Calculated properties

Calculations on alpha-VIr with PET-OMat (a learned potential that was trained on PBE), at its own relaxed structure and not DFT's yield a volume per atom of 13.8 Å³/atom. Experimentally, it has a volume of 13.67 Å³/atom (diffraction).

With r2SCAN+rVV10, we obtain for chalcopyrite AgFeSe₂ in I-42d an E_coh of 3.66 eV per atom.

With r2SCAN+rVV10, we obtain for sillenite-type Bi₁₂TiO₂₀ a bulk elastic modulus of 68 GPa.

With BLYP, we obtain for fluorite-type SrCl2 in Fm-3m a G_iso of 12.1 GPa, a Young's modulus (isotropic average) of 32.1 GPa, an isotropic Poisson's ratio of 0.328, a stiffness matrix element C11 of 63.1 GPa, a stiffness matrix element C12 of 15.1 GPa and a stiffness matrix element C13 of 15.1 GPa. In the lab, it shows a shear modulus of 14.34 GPa (fluorite, 300 K, Hill average of single-crystal constants, pulse ultrasonic elastic constants), a Poisson's ratio of 0.327 (fluorite, 298 K, Hill average of single-crystal constants, Brillouin scattering elastic constants), a C11 of 70.2 GPa (195 K, ultrasonic pulse echo) and a C12 of 16.4 GPa.

Calculations on Y₂Mo₄O₁₅ in P2₁/c with GGA-PBE yield a length of lattice vector a of 7.016 Å, a b lattice parameter of 9.656 Å, a cell parameter along the c axis of 10.730 Å and an angle between the a and c axes of 104.60 °. In experiments on it, a = 6.811, b = 9.583, c = 10.512 Å (monoclinic, single crystal, 293 K, single-crystal X-ray diffraction, on the paper's own axes).

Calculations on NaCl-type ytterbium(II) telluride with BLYP (remark: without LO-TO splitting) yield a maximum zone-center phonon frequency (no LO-TO splitting) of 92 cm-1. Experiment gives it a zone-centre TO phonon of 98 cm⁻¹ (IR).

With optB88-vdW, we obtain for Tl₂BiP₂S₇ in C2/c a length of lattice vector a of 23.281 Å, a b lattice parameter of 6.744 Å, a cell parameter along the c axis of 18.567 Å and an angle between the a and c axes of 120.88 °.

With rVV10, we obtain for Pb₇O₄(BO₃)Br₃ in C2/c a calculated min. direct gap of 1.72 eV.